{"formula": "β-Sn3N4", "sg": "P63/m", "case": "-4.5% uniaxial strain along [0001], other dimensions held", "xc": "PBE0@PBE", "calculated minimum direct band gap [eV]": 2.159, "observed": "unstrained Sn3N4 (Fd-3m): band gap 1.6 eV (powder, soft X-ray absorption and emission spectroscopy)"}
{"formula": "KTaO2S", "sg": "P4/mmm", "case": "at 15 GPa", "xc": "GW (G₀W₀@PBE)", "calculated VBM–CBM gap [eV]": 1.51}
{"formula": "LuPbAsI2", "sg": "P-6m2", "xc": "optB88-vdW", "atomic volume [Å^3/atom]": 44.8}
{"formula": "beta-GaAlO3", "case": "-1.2% (010) biaxial strain", "xc": "GGA-PBE", "remark": "doubtful", "directional harmonic mean hole mass ⟨1/mh*⟩⁻¹ [m_0]": 4.180}
{"formula": "orthorhombic Ag3Cu2NiSn2", "sg": "#38", "case": "-1.5% (010) biaxial strain", "xc": "RPBE", "DOS near EF (about ±0.2 eV) [states/eV per atom]": 0.405}
{"formula": "trigonal Ba3SiSe", "sg": "#156", "case": "lattice fixed to that of Sr3SiSe", "xc": "PET-OMat-S (machine-learned potential)", "lowest zone-centre optic mode frequency (negative when imaginary) [cm-1]": 47.52}
{"formula": "rhombohedral HfPd4AuZn2", "sg": "#166", "xc": "r2SCAN+SOC", "DOS near EF (about ±0.2 eV) [states/eV per atom]": 0.470}
{"formula": "monoclinic ordered AlAs0.5P0.5", "sg": "#11", "xc": "PET-MAD-S 1.6 (machine-learned potential)", "remark": "without LO-TO splitting", "top zone-centre optical mode [cm-1]": 470}
{"formula": "orthorhombic ordered Sn0.1Si0.4Ge0.5", "sg": "#44", "xc": "HSE06@PBE", "calculated VBM–CBM gap [eV]": 0.77}
{"formula": "Pb3Sn2Se2Te3", "sg": "I4mm", "xc": "GGA-PBE", "calculated VBM–CBM gap [eV]": 0.27}
{"formula": "tetragonal Ba3ZrSn2O9", "sg": "#123", "case": "at 6 GPa", "xc": "rigid-ion Morse (force field)", "atomic volume [Å^3/atom]": 13.8}
{"formula": "tetragonal ordered Sn0.3Si0.7", "sg": "#119", "case": "+0.75% uniaxial deformation along [001]", "xc": "GGA-PBEsol", "DOS near EF (about ±0.2 eV) [states/eV per atom]": 0.154, "total energy per atom referenced to zero strain [meV atom⁻¹]": 0.355, "σ (uniaxial, tension positive) [GPa]": 0.627}
{"formula": "rhombohedral PbHgS2", "sg": "#166", "xc": "GGA-PBE", "atomic volume [Å^3/atom]": 24.2}
{"formula": "orthorhombic BaSrZr2O6", "sg": "#25", "case": "-1% uniaxial deformation along [100]", "xc": "GLLB-SC", "calculated minimum direct band gap [eV]": 6.571}
{"formula": "wurtzite SnC", "sg": "#186", "xc": "PET-OMat-S (machine-learned potential)", "atomic volume [Å^3/atom]": 16.4}
{"formula": "NbWS4", "case": "sheet", "xc": "r²SCAN", "work function φ [eV]": 6.03}